SevenNet-l3i5+D3(BJ) (machine-learned potential) predicts that the Ga_Sn defect in intermetallic RbSnBi (P63mc) (1 in 8) has a substitutional energy of 0.21 eV.
vdW-DF predicts that Y substituting for Nb in B-Nb2O5 (C2/c) (1 in 8) (remark: doubtful: it includes the strain energy of another functional's geometry) has a substitutional energy of 2.30 eV.
hybrid DFT (HSE06) gives a (110)-oriented surface of KAgC2 (potassium silver carbide) (P4/mmm) (9.0 Å film) a theoretical bandgap energy of 3.50 eV.
DFT-LDA predicts that SrCaIn2Al2Se8 (P422) (remark: doubtful: it includes the strain energy of another functional's geometry) has an E_f of -1.14 eV/atom.
Measurements on Bi2Te2Se (R-3m) find a formation enthalpy of -101.6 kJ/mol (powder, 298 K, EMF of concentration cells). BLYP predicts that Bi2Te2Se (P21/m) (remark: doubtful: it includes the strain energy of another functional's geometry) has an E_f of -0.13 eV/atom.
hybrid DFT (HSE06) gives Mg2CoAs2O8 (P-1) a theoretical bandgap energy of 4.07 eV.
DFT (PBEsol) predicts that intermetallic HfPdAu2 (001) (Pmmn) (5.0 Å film) has a γ_surf of 1.40 J m-2.
PET-OMat-S (machine-learned potential) predicts that intermetallic BaNiSn2 (R-3m) has a Voigt–Reuss–Hill shear modulus of 30.20 GPa, a VRH Young's modulus of 74.90 GPa, a stiffness matrix element C11 of 100.4 GPa, a stiffness matrix element C12 of 30.85 GPa, a stiffness matrix element C13 of 27.34 GPa and a stiffness matrix element C33 of 68.45 GPa.
MACE-MPA-0 (machine-learned potential) predicts that the Ga_P[0] defect (site 2 of 2) in GaAl5P3Sb3 (Pmm2) (24-atom cell, from the pure elements) has a ΔE_f of 2.00 eV.
r2SCAN+SOC predicts that a neutral Hf vacancy (14-fold site) in Hf6Zr2Mn (P-62m) (27-atom cell, from the pure elements) (remark: doubtful: it includes the strain energy of another functional's geometry) has a ΔE_f of 2.75 eV.
r2SCAN+SOC predicts that intermetallic SrRhGa (101) (P4/nmm) (15.0 Å film) has a workfunction of 3.71 eV.
r2SCAN+D3(BJ) predicts that Sb substituting for S (site 5 of 6) in anorpiment (As2S3) (P-1) (1 in 24) has a net μ_spin per cell of 1 μ_B and a largest atomic spin magnetic moment of 0.384 μ_B.
DFT (r2SCAN) gives the Tl_Al defect in intermetallic CaZn4Al2 (I4/mmm) (1 in 8) a lattice parameter a of 6.808 Å, a c lattice constant of 5.327 Å, a ⟨d⟩ from the doped site to its 10 NNs of 2.987 Å and a relative change in volume per atom of 3.648 %.
hybrid DFT (HSE06) predicts that intermetallic CoNi4Cu (101) (P4/mmm) (9.6 Å film) (remark: doubtful: the cells may be in different spin or electronic states, so their differences needn't come from the stated change) has a DOS near E_F (about ±0.2 eV) of 0.308 states/eV per atom, a near-E_F spin polarization of -26.12 % and a largest atomic spin magnetic moment of 2.180 μ_B.
hybrid DFT (HSE06) predicts that AgIBr2 (100) (C2/m) (7.4 Å film) has an ionisation energy of 6.44 eV.
WC gives AgInSn (F-43m) a lowest optical-branch frequency at the BZ center (negative for an imaginary mode) of 102.1 cm-1.